| compound | space group | measured | functional | remark | result |
|---|---|---|---|---|---|
| Fe2AlB2 | Pbam | Fe2AlB2 (Cmmm): volume 9.28 Å³/atom (diffraction) | r2SCAN meta-GGA | - | volume per atom 8.9 Å3/atom |
| ScRh3O6 | Pc | - | r2SCAN meta-GGA | - | formation energy from the elements -1.59 eV/atom |
| NiSn2Te3 | No. 194 | - | r2SCAN+rVV10 | - | formation energy from the elements -0.23 eV/atom |
| LaNb2O6 | No. 12 | - | r2SCAN meta-GGA | - | K_0 134 GPa |
| Bi2ZrSnS6 | No. 11 | - | r2SCAN+rVV10 | - | formation energy from the elements -0.85 eV/atom |
| Cr4ZnGaC2 | P63/mmc | - | r2SCAN meta-GGA | - | volume per atom 12.0 Å3/atom |
| NdMn3V4O12 | Im-3 | - | r2SCAN+U | 4f moments left out | net magnetic moment μ 1.00 μ_B/atom |
| NaLiBeS2 | No. 156 | - | AFQMC on cohesion (with the RPA's size correction) | - | atomisation energy per atom calculated with AFQMC 3.76 eV/atom; ratio of the correlation contribution to the total cohesive energy 30 % |
| Ni3CrTh8Si2O14 | No. 38 | - | r2SCAN meta-GGA | the magnetic order is undecided | net magnetic moment μ 0.14 μ_B/atom |
| Hg6TiV2S6 | No. 148 | - | r2SCAN meta-GGA | the magnetic order is undecided | maximum atomic magnetic moment μ_max 1.20 Bohr magnetons; μ_0M_s 0.00 T; absolute value of the spin polarization at E_F 0.00 %; energy change from FM to the most stable non-FM ordering -0.6 meV per magnetic atom |
| Mn3Ge | No. 223 | Mn3Ge (D0_22, I4/mmm): saturation magnetisation 0.09 T (298 K); Mn3Ge (P63/mmc): ordered moment 2.5 μB (for Mn, roughly, at 100 K, by neutron diffraction, on a powder) | r2SCAN meta-GGA | the magnetic order is undecided | maximum atomic magnetic moment μ_max 3.28 Bohr magnetons; μ_0M_s 0.00 T; absolute value of the spin polarization at E_F 0.00 %; energy change from FM to the most stable non-FM ordering -87 meV per magnetic atom |
| Y2MoO5(O2) | No. 4 | - | r2SCAN+rVV10 | - | density 5.05 g cm⁻³; decomposition energy (negative if stable) 87 meV atom⁻¹; cohesion energy 6.32 eV/atom |